Simulation summary

HSE06@PBE gives ZrAl2SrO6 in R32 (at 16 GPa) a calculated band gap Eg of 5.67 eV.
PBEsol gives hcp ruthenium a volume of 13.3 A^3/atom. Measurements on it find a volume of 13.55 Å³/atom (diffraction).
LDA (VWN) gives WMoIrPt in Pmm2 (+1% uniaxial strain along [001]) an electronic density of states near the Fermi level (within about 0.2 eV) of 0.516 states/eV per atom and a mean Fermi speed of 5.332 10⁵ m/s.
PBE gives Ga2NP in R3m (at 3 GPa) a unit cell dimension a of 3.524 angstrom, a lattice parameter c of 17.53 angstrom, a ρ of 4.873 g/cm^3, a mean distance to the closest neighbouring atom of 2.073 angstrom, a shortest P–neighbor distance in the first coordination shell of 2.258 angstrom and a longest center-to-vertex distance in the P coordination polyhedron of 2.348 angstrom.